DFT results

Q: What does HSE06 give for Pd4AuSn (110) (space group C2/m) (3.6 Å thick film) (remark: doubtful: it includes the strain energy of another functional's geometry)?
A: The surface energy γ is 1.4 J m-2.

Q: What does r2SCAN give for Cu4Ag4Al (space group Cm)?
A: The ΔH_f is 0.0 eV/atom.

Task: estimate the r2SCAN+SOC result for a substitutional As impurity in Cu (substitution level 1/27) (remark: doubtful).
Answer: density of states within about 0.4 eV of the Fermi energy 0.308 states/eV per atom

Task: estimate the HISS result for a neutral vacant Ba site in Ba2GaAl4Si3 (space group P-4m2) (simulation box of 30 atoms).
Answer: density of states within about 0.4 eV of the Fermi energy 0.229 states/eV per atom

Task: estimate the r2SCAN+D3(BJ) result for a two-dimensional crystal of TiMoS4 (space group Cm) (2 ML) (remark: doubtful).
Answer: ionization potential 6.3 eV

Q: What does r2SCAN give for FePd2Cu (100) (space group I4/mmm) (5.8 Å thick film)?
A: The magnetic moment is 1.0 μB/atom.

Task: estimate the PBEsol result for a neutral vacant O site (next to 2 Ru) in Ba2TiRuO6 (space group P4/mmm) (40-site supercell, all Δμ = 0 relative to the elemental phases) (remark: doubtful).
Answer: defect formation energy 3.6 eV

Q: What does HISS give for IrSn4 (space group Ccce)?
A: The computed electronic band gap is 0.0 eV.
Measurements on IrSn4 (I41/acd) find a band gap of 0 eV (a metal, no gap).

Task: estimate the r2SCAN result for VWGeSi3 (110) (space group P4mm) (11.3 Å thick film).
Answer: mean nearest-neighbor separation 2.510 Å, slab thickness d between the centres of the outermost atoms 9.503 Å and minimum interatomic distance 2.378 Å

Task: estimate the PBEsol+D3 result for a neutral vacant K site (12-fold site) in K3BiAs6Se12 (space group P-3) (44-site supercell, all Δμ = 0 relative to the elemental phases) (remark: doubtful: it includes the strain energy of another functional's geometry).
Answer: defect formation energy 3.7 eV

Task: estimate the HSE06 result for As substituting for Te in Fr2ZnTe2 (space group C2/c) (substitution level 1/12) (remark: doubtful).
Answer: computed width of the largest electronic gap close to E_F 1.218 eV

Task: estimate the PBEsol+DMFT result for TiNb2B2 (100) (space group P4/mbm) (12.2 Å thick film).
Answer: largest screened d-shell local moment in the paramagnetic phase 0.335 μ_B, largest instantaneous d-shell moment m_inst 1.733 μ_B and ratio of the quasiparticle effective mass to the band mass 1.173